We ran DFT-PBE on orthorhombic Ni2Rh6Li5C4 (Cmmm) and found that its largest atomic spin magnetic moment is 0.000 Bohr magnetons.

When Sr2SiMnO6 (P-3m1) is calculated with PBE0 (remark: not the ground state), the largest atomic spin magnetic moment is 2.591 Bohr magnetons.

When rhombohedral HfFe2PbO6 (R3) is calculated with DFT-PBE, the largest atomic spin magnetic moment is 3.752 Bohr magnetons.

When monoclinic IrRuLi4O6 (C2) ((010) biaxial strain, ε∥ = +2.4%, ε⊥ = 0) is calculated with DFT-PBEsol, the largest atomic spin magnetic moment is 1.279 Bohr magnetons.

When unstrained MoCoBa2O6 (Fm-3m) is measured, the ordered moment is 2 μB (for Co, 4 K, neutron diffraction). When double perovskite MoCoBa2O6 (under biaxial strain of -1% in the (001) plane) is calculated with DFT-r2SCAN, the largest atomic spin magnetic moment is 2.686 Bohr magnetons and the spin polarization near EF is -100 %.

When rhombohedral Cr2Sr5C6 (R-3m) is calculated with DFT-PBE, the largest atomic spin magnetic moment is 3.000 Bohr magnetons.

We ran PBE+U on Na3Ca2VO6 (Fddd) and found that its largest atomic spin magnetic moment is 0.000 Bohr magnetons.

When MnSe (F-43m) (spins alternating (111) planes) is calculated with DFT-r2SCAN, the largest atomic spin magnetic moment is 4.365 Bohr magnetons and the E − EFM (FM-initialized reference) is -105.8 meV per Mn atom.

When rhombohedral Ag2ReCl6 (R-3) (under biaxial strain of -0.8% in the (0001) plane) is calculated with rev-vdW-DF2, the largest atomic spin magnetic moment is 2.257 Bohr magnetons, the strain energy Es is 0.664 meV per atom and the half-trace of the in-plane stress tensor (compression negative) is -0.410 GPa.

We ran DFT-r2SCAN on tetragonal V2YDyO8 (I-4) (in the YInV2O8 lattice) and found that its largest atomic spin magnetic moment is 4.862 Bohr magnetons.

When unstrained FeGaO3 (Pna21) is measured, the ordered moment is 4.5 μB (for Fe, Fe2 site). When rhombohedral FeGaO3 (R3c) (in the InFeO3 lattice) is calculated with SCAN, the largest atomic spin magnetic moment is 4.149 Bohr magnetons.

When orthorhombic VZrHf2O8 (Cmmm) is calculated with DFT-HSE06, the largest atomic spin magnetic moment is 0.991 Bohr magnetons.

In experiments on unstrained CrNaS2 (R-3m), the ordered moment is 2.48 μB (for Cr, powder neutron diffraction). We ran DFT-PBE on O3-type CrNaS2 (R-3m) (under biaxial strain of -1% in the (0001) plane) and found that its largest atomic spin magnetic moment is 2.712 Bohr magnetons.

We ran DFT-PBE on La4NiCd (F-43m) and found that its largest atomic spin magnetic moment is 0.000 Bohr magnetons.

We ran DFT-PBEsol on trigonal Mn7NaO7F (P3m1) (uniaxial strain ε = +1.6% along [0001]) (remark: not the ground state) and found that its largest atomic spin magnetic moment is 4.457 Bohr magnetons.

We ran DFT-PBEsol on tetragonal Al2FeLa3O9 (P4/mmm) (pressure: 8 GPa) (remark: doubtful: the k-mesh, or the interpolation on it, may be too coarse) and found that its largest atomic spin magnetic moment is 2.103 Bohr magnetons.

When rhombohedral AlFeLa2O6 (R-3) (under biaxial strain of +0.75% in the (0001) plane) is calculated with DFT-PBE (remark: not the ground state), the largest atomic spin magnetic moment is 3.790 Bohr magnetons, the strain energy Es is 1.438 meV per atom and the half-trace of the in-plane stress tensor (compression negative) is 2.620 GPa.

When Tl2MnO3 (Pnma) is calculated with PBE+U, the largest atomic spin magnetic moment is 3.310 Bohr magnetons.

When Mg2MnPt5B2 (P4/mbm) is calculated with DFT-PBE, the largest atomic spin magnetic moment is 3.730 Bohr magnetons.

We ran optB88-vdW on orthorhombic NiCoF4 (Cmmm) (sheared by +1.2% between the [001] and [010] axes) and found that its largest atomic spin magnetic moment is 2.580 Bohr magnetons.

We ran DFT-r2SCAN on monoclinic VHfO4 (Pc) and found that its largest atomic spin magnetic moment is 1.016 Bohr magnetons.

We ran DFT-r2SCAN on MgNiO2 (R-3m) and found that its largest atomic spin magnetic moment is 1.618 Bohr magnetons.

Measurements on unstrained CrPO4 (Cmcm) find an ordered moment of 2.55 μB (for Cr, 5 K, powder neutron diffraction). When beta-CrPO4 (Cmcm) ((001) biaxial strain, ε∥ = +3%, ε⊥ = 0) is calculated with rSCAN (remark: not the ground state), the largest atomic spin magnetic moment is 2.873 Bohr magnetons.

When monoclinic Co3VCa6O12 (C2) is calculated with PBE+U, the largest atomic spin magnetic moment is 2.670 Bohr magnetons.

We ran rSCAN on EuTiO3 (Pm-3m) (+2.4% biaxial strain in the (110) plane) and found that its largest atomic spin magnetic moment is 6.432 Bohr magnetons.

When cubic Ga6Ni16Zr6Ge (Fm-3m) is calculated with DFT-PBE, the largest atomic spin magnetic moment is 0.000 Bohr magnetons.

When a 2D sheet of Bi2MnTe4 (+3% equibiaxial in-plane strain) is calculated with DFT-PBEsol, the largest atomic spin magnetic moment is 4.385 Bohr magnetons.

When tetragonal ZnMn2K3F9 (P4/mmm) is calculated with PBE+U, the largest atomic spin magnetic moment is 4.670 Bohr magnetons.

When trigonal Nb2Ni2Mg2O9 (P-3c1) is calculated with DFT-r2SCAN, the largest atomic spin magnetic moment is 1.670 Bohr magnetons.

Experiment gives FeTaO4 (P42/mnm) an ordered moment of 2.96 μB (for Fe, 77 K). We ran DFT-HSE06 on FeTaO4 (C2/m) and found that its largest atomic spin magnetic moment is 4.244 Bohr magnetons.

When rhombohedral TiPS3 (R-3) is calculated with DFT-HSE06 (remark: doubtful: a missing or small moment may come from starting with too little spin, or none), the largest atomic spin magnetic moment is 0.000 Bohr magnetons.

When hexagonal Gd2O3 (uniaxial strain ε = -3% along [1-100]) is calculated with DFT-r2SCAN, the largest atomic spin magnetic moment is 6.833 Bohr magnetons, the strain energy Es is 4.308 meV per atom and the σ (uniaxial, tension positive) is -3.370 GPa.